DFT results

CoFeLi2P2 (P-4m2, no. 115), (001)-plane biaxial strain: +0.5%; PBE; relative change in the (001) interplanar spacing -0.292 %
SnTiBa2O6 (P4/mmm, no. 123), at p = 10 GPa; LDA; theoretical band-gap energy 1.96 eV
TiNbBa2O6 (P4/mmm, no. 123); LDA; average volume per atom 12.8 Å3/atom
MnMgSe2 (P-3m1, no. 164); PBE (remark: not the ground state); lowest ω_opt(Γ) (< 0 if imaginary) 93.48 1/cm
ordered Cd0.5Zn0.5O (P3m1, no. 156); PBEsol; average volume per atom 14.0 Å3/atom
Fe2CoNi (Fm-3m), at 6 GPa; rVV10; electronic DOS in a window of about ±0.2 eV centered on the Fermi energy 1.493 states/eV per atom; average band velocity magnitude at EF 1.916 10⁵ m/s; spin polarisation near the Fermi level -80.24 %; largest atomic spin magnetic moment 2.606 μB
VTiF6Cl2 (Fm-3m, no. 225); PBE; largest atomic spin magnetic moment 2.064 μB
ordered HfS0.25Se1.75 (P3m1, no. 156); rev-vdW-DF2; ΔHf -1.39 eV/atom
Ti2NiMgO6 (R3, no. 146); r2SCAN; largest atomic spin magnetic moment 1.633 μB
yavapaiite-type MoBaP2O8, (001)-plane biaxial strain: +1.6%; r²SCAN+rVV10 (remark: doubtful); electronic DOS in a window of about ±0.4 eV centered on the Fermi energy 0.212 states/eV per atom; spin polarisation near the Fermi level 100 %
cubic HfO2 (Fm-3m, no. 225); LDA; average volume per atom 10.3 Å3/atom [experiment: volume = 11.15 Å³/atom (diffraction)]
GeSi5 (Imm2); LDA; compression modulus 93 GPa
PtFe3Na3O8 (R-3m, no. 166); PBEsol (remark: not the ground state; doubtful: the cells may be in different spin or electronic states, so their differences needn't come from the stated change); average volume per atom 11.4 Å3/atom
InAlP2 (P-4m2); HSE06@PBE; theoretical band-gap energy 2.30 eV [experiment: Al0.5In0.5P (alloy, F-43m): smallest direct gap = 2.69 eV (film, 5 K)]
ScHfCu2 (P4/mmm); PBEsol; electronic DOS in a window of about ±0.2 eV centered on the Fermi energy 1.121 states/eV per atom
Ni2FeMn (P4/mmm, no. 123), (001)-plane biaxial strain: -1%; MEAM (force field); average volume per atom 11.5 Å3/atom